Calculated properties

a Pourbaix diagram (r2SCAN+rVV10, with tabulated energies of ions and oxides) predicts that Tl$_2$Cd$_3$Se$_4$ (#115) has a highest atomic fraction in aqueous or gaseous species (excluding O and H atoms) at pH 7 over the potential range −0.7 to 0.7 V of 100 %, a PBR based on oxygen-containing solid products at the largest decomposition driving force (pH 7, −0.7 to 0.7 V) of 0.0 and a max. ΔG$_{pbx}$ (pH 7, −0.7 to 0.7 V) of 0.47 eV/atom.

a Pourbaix diagram (r2SCAN, with tabulated energies of ions and oxides) gives YAgOSe (#129) a highest atomic fraction in aqueous or gaseous species (excluding O and H atoms) at pH 7 over the potential range −0.7 to 0.7 V of 67 %, a PBR based on oxygen-containing solid products at the largest decomposition driving force (pH 7, −0.7 to 0.7 V) of 0.0 and a max. ΔG$_{pbx}$ (pH 7, −0.7 to 0.7 V) of 0.38 eV/atom.